At the PBEsol level, tetragonal ordered Zr2Sn0.75Ge0.25 [No. 107] shows a volume per atom of 21.6 Å^3/atom.
According to PET-OMAD-S (machine-learned potential), monoclinic ordered Bi2S2.5Te0.5 [No. 12] has a volume per atom of 30.1 Å^3/atom.
According to HSE06, rock-salt cadmium sulfide (-1% isotropic strain within the (110) plane) has a volume per atom of 20.0 Å^3/atom. In experiments on unstrained CdS (F-43m), the volume is 24.81 Å³/atom (diffraction).
According to HSEsol, corundum-type vanadium sesquioxide [No. 167] (-3.6% isotropic strain within the (10-10) plane) has a volume per atom of 9.5 Å^3/atom. In the lab, unstrained V2O3 (R-3c) shows a volume of 9.88 Å³/atom (diffraction).
At the r2SCAN level, rock-salt CaTe [Fm-3m] (+1.5% biaxial strain in the (110) plane) shows a volume per atom of 33.3 Å^3/atom. Measurements on unstrained CaTe (Fm-3m) find a volume of 31.93 Å³/atom (diffraction).
According to BEEF-vdW, rhombohedral ordered Mg0.25Zn0.75S0.5Se0.5 [No. 160] has a volume per atom of 23.0 Å^3/atom.
According to r²SCAN+SOC, tetragonal ScPtPd2 [No. 123] (P = 15 GPa) has a volume per atom of 14.6 Å^3/atom.
At the r2SCAN level, Sc2RuNi [Fm-3m] shows a volume per atom of 16.0 Å^3/atom.